* cubic dysprosium oxide: BLYP cell volume per atom 16 Å3/atom [experimental value: volume = 15.01 Å³/atom (diffraction)]
* AsK₃Se₁₁Ta₂ (Cc, #9): HSE06 lattice parameter a 15.122 Å, unit-cell edge length b 13.422 Å, cell parameter along the c axis 10.080 Å, beta 99.34 deg
* bixbyite scandium oxide: PBE single-crystal elastic constant C33 266 GPa, single-crystal elastic constant C44 84.3 GPa, single-crystal elastic constant C66 84.3 GPa
* tetragonal barium tungstate, based on the r2SCAN crystal structure: DD-r2SCANH with spin-orbit coupling computed smallest direct gap 7.92 eV
* pyrite-type osmium diselenide: B3LYP computed band gap 1.2 eV
* In₃La (Pm3̄m, #221): rVV10 lattice parameter a 4.829 Å [experimental value: a = 4.739 Å]
* yttrium gallium garnet (Ia3̄d, #230): revPBE+D3 cell volume per atom 12 Å3/atom [experimental value: volume = 11.55 Å³/atom (diffraction)]
* Ga₄Se₇Sn (Pc, #7): revPBE cell volume per atom 30 Å3/atom [experimental value: volume = 26.25 Å³/atom (293 K, diffraction)]
* CrGe₂LiO₆ (P2₁/c, #14): PBEsol lattice parameter a 9.576 Å, unit-cell edge length b 8.673 Å, cell parameter along the c axis 5.318 Å, beta 103.03 deg [experimental value: a = 9.792, b = 8.715, c = 5.335 Å (monoclinic pyroxene, low-temperature, 2 K, neutron powder diffraction, on the paper's own axes)]
* manganese bismuth telluride (R3̄m, #166): PBE+D3 (remark: D3 may have made this false) ΔE_f -0.2 eV/atom
* rutile-type iridium oxide: vdW-DF3-opt2 magnetic moment per atom 0.0 Bohr magnetons per atom
* A-type cerium(III) oxide, using the r2SCAN+U-optimized structure: PBE0 computed band gap 3.7 eV [experimental value: band gap = 2.4 eV (optical measurement)]
* B20 rhenium monosilicide: PET-OMat (a learned potential that was trained on PBE), at its own relaxed structure and not DFT's ΔE_f -0.3 eV/atom [experimental value: formation enthalpy = -10.2 kcal/mol (cubic)]
* Ga4SnS7 (Pc): r2SCAN0 lattice parameter a 7.293 Å, unit-cell edge length b 6.400 Å, cell parameter along the c axis 12.472 Å, beta 106.34 deg [experimental value: a = 7.269, b = 6.361, c = 12.408 Å (293 K, X-ray diffraction, on the paper's own axes)]
* K3B6O10Cl (R3m): HSE06 cell volume per atom 13 Å3/atom [experimental value: volume = 12.99 Å³/atom (296 K, diffraction)]
* xenotime thulium phosphate: r2SCAN (remark: without LO-TO splitting) highest Γ-point phonon frequency 1069 1/cm [experimental value: highest zone-centre phonon = 1065 cm⁻¹ (single crystal, 295 K, polarised Raman scattering)]
* CaWO4 (I41/a): HSEsol Θ_D 339 K [experimental value: Debye temperature = 355 K]
* hauerite (MnS2) (Pa-3): r2SCAN+D3 (remark: D3 may have made this false) G_iso 41.3 GPa, orientation-averaged Young's modulus 103 GPa, aggregate Poisson's ratio 0.248, single-crystal elastic constant C11 129 GPa, single-crystal elastic constant C12 37.5 GPa, single-crystal elastic constant C13 37.5 GPa
* LuPrSe₃ (Cmcm, #63): PBEsol (remark: 4f levels left out) computed band gap 0.3 eV [experimental value: band gap = 1.56 eV (powder, diffuse reflectance)]
* K₂Mn(SO₄)₂·2H₂O (P1̄, #2): vdW-DF3-opt2 ΔE_f -1.6 eV/atom [experimental value: K2Mn(SO4)2(H2O)2 (phase not stated): formation enthalpy = -743.7 kcal/mol (298 K)]
* MoPt (Pmma): r2SCAN+rVV10, corrected for spin-orbit coupling ΔE_f -0.3 eV/atom
* wakefieldite (yttrium orthovanadate): r2SCAN cohesion energy 6.64 eV/atom
* monoclinic B2S3 (P21/c): r2SCAN0 cell volume per atom 21 Å3/atom [experimental value: volume = 20.04 Å³/atom (diffraction)]
* C15 Cr₂Zr (Fd3̄m, #227): r2SCANh cell volume per atom 18 Å3/atom [experimental value: volume = 15.65 Å³/atom (diffraction)]
* tetragonal dimanganese boride (I4/mcm, #140): rVV10 lattice parameter a 5.080 Å, cell parameter along the c axis 4.156 Å [experimental value: a = 5.15, c = 4.21 Å (CuAl2 type (C16))]
* brucite (magnesium hydroxide): vdW-DF-cx B_0 52 GPa [experimental value: bulk modulus = 42 GPa (quasi-hydrostatic compression)]
* Mn15Si26 (I-42d): BLYP lattice parameter a 5.572 Å, cell parameter along the c axis 66.194 Å [experimental value: a = 5.531 Å (298 K)]
* wulfenite (PbMoO4) (I41/a): optB86b-vdW (remark: without LO-TO splitting) highest Γ-point phonon frequency 857 1/cm [experimental value: highest zone-centre phonon = 876 cm⁻¹ (tetragonal wulfenite, powder, Raman spectroscopy)]
* B₁₁Li₆O₂₂Rb₅ (C2, #5): revPBE+D3 ΔE_f -2.3 eV/atom
* Heusler Co₂FeGe (Fm3̄m, #225): revPBE magnetic moment per atom 1.4 Bohr magnetons per atom [experimental value: saturation moment per atom = 1.385 μB (full-Heusler)]
* tetragonal pentavanadium trisilicide: vdW-DF3-opt2 magnetic moment per atom 0.0 Bohr magnetons per atom
* rutile TiO2 (P42/mnm): PBEsol cell parameter along the c axis 2.938 Å [experimental value: a = 4.58, c = 2.95 Å (rutile)]